Computed values

CdBr3Cl2 [#2], (1-21) surface plane
functional: r²SCAN+rVV10
surface formation energy: 0.18 J m-2

Tl4O(CO3) [#2]
functional: DFT-r2SCAN
formation energy from the elements: -1.02 eV atom⁻¹

AlV2O4 [#91]
functional: r²SCAN+U
V/N: 10.2 A^3/atom
measured: AlV2O4 (Fd-3m): volume 9.82 Å³/atom (diffraction)

NaLaFeO4 [#129]
functional: r²SCAN+U
formation energy from the elements: -2.33 eV atom⁻¹

NaAsSe2 [#7], (010) surface plane
functional: r²SCAN+rVV10
ionization potential (IP): 5.31 eV

LiLu(NO3)4 [#1]
functional: DFT-HSE06
formation energy from the elements: -0.93 eV atom⁻¹

Ca4SnO5 [Pmm2]
functional: DFT-r2SCAN
magnetic moment per atom: 0.00 Bohr magnetons per atom

RbLi3TiS4 [#11]
functional: HSEsol
formation energy from the elements: -1.48 eV atom⁻¹

LuYCo2C2 [P42/mcm], (001) surface
functional: DFT-r2SCAN
work function Φ: 4.68 eV

TiMo6Mn [#166], (41-50) surface plane
functional: DFT-PBEsol
surface formation energy: 3.21 J m-2

DyYb [#187]
functional: DFT-r2SCAN
remark: 4f moments left out
maximum on-site magnetic moment: 0.27 μ_B
magnetisation μ_0M: 0.00 T
absolute value of the spin polarization at E_F: 0.00 %
magnetic energy difference ΔE = E_other − E_FM (lowest-energy other order): -14.1 meV per magnetic atom

MgCuZn3 [#225]
functional: DFT-r2SCAN
theoretical density: 6.42 g/cm^3
energy above the convex hull of competing phases: 45 meV/atom
cohesive energy E_c: 2.12 eV atom⁻¹
N(E_F): 0.25 per eV per atom

BiNbSb2Te6 [P1]
functional: r²SCAN+rVV10
formation energy from the elements: -0.26 eV atom⁻¹

CsFeO2 [#57]
functional: r²SCAN+U
magnetic moment per atom: 0.00 Bohr magnetons per atom

Na3Co(CO3)2Cl [#203]
functional: r²SCAN+U
shear elastic modulus: 31 GPa
modulus of elasticity: 77 GPa

Mg2VSe4F [#6]
functional: r²SCAN+rVV10
formation energy from the elements: -1.50 eV atom⁻¹

ZnF2 [Pbcn], (011) surface
functional: r²SCAN+rVV10
surface formation energy: 0.86 J m-2

Ti2ReO6 [#14]
functional: r²SCAN+U
calculated smallest valence-to-conduction band separation at the same k-point: 0.75 eV

La3Hf4N3 [#149]
functional: DFT-r2SCAN
theoretical density: 9.51 g/cm^3
energy above the convex hull of competing phases: 137 meV/atom
cohesive energy E_c: 6.21 eV atom⁻¹
N(E_F): 0.53 per eV per atom

AgGaNb2S5 [#29]
functional: r²SCAN+rVV10
formation energy from the elements: -0.99 eV atom⁻¹

stannite Cu2HgSiTe4
functional: r²SCANh
calculated band gap E_g: 0.83 eV

MgTe [P42/mnm], (201) surface
functional: r²SCAN+rVV10
surface formation energy: 0.43 J m-2

Co3Cd3In4 [#166]
functional: DFT-r2SCAN
V/N: 20.4 A^3/atom

AlWO5 [#2]
functional: r²SCAN+rVV10
maximum on-site magnetic moment: 0.56 μ_B
magnetisation μ_0M: 0.00 T

NaTi2Ge2NOF18 [#2]
functional: DFT-r2SCAN
formation energy from the elements: -2.84 eV atom⁻¹

LiV2O4 [#227]
functional: DFT-r2SCAN
theoretical density: 4.15 g/cm^3
energy above the convex hull of competing phases: 12 meV/atom
cohesive energy E_c: 5.80 eV atom⁻¹
N(E_F): 0.15 per eV per atom

LiAlH4 [#65]
functional: r²SCANh
weight fraction released as H2 in the first step: 5.31 %

YRhW3O12 [#148]
functional: DFT-HSE06
calculated band gap E_g: 4.03 eV

Nb3Ge5 [#71]
functional: DFT-r2SCAN
magnetic moment per atom: 0.00 Bohr magnetons per atom

FeTiO3F [#76]
functional: r²SCAN+U
magnetic moment per atom: 0.00 Bohr magnetons per atom

Cu20Zn3Be7O40 [I-4m2], species: H2O
functional: DFT-r2SCAN
negative of the reaction energy for H2O uptake: 0.68 eV per molecule
H2O mass uptake (step 1): 5.8 %

AgHg2InTe4 [#111]
functional: r²SCAN+rVV10
theoretical density: 6.91 g/cm^3
energy above the convex hull of competing phases: 5 meV/atom
cohesive energy E_c: 2.40 eV atom⁻¹
N(E_F): 0.00 per eV per atom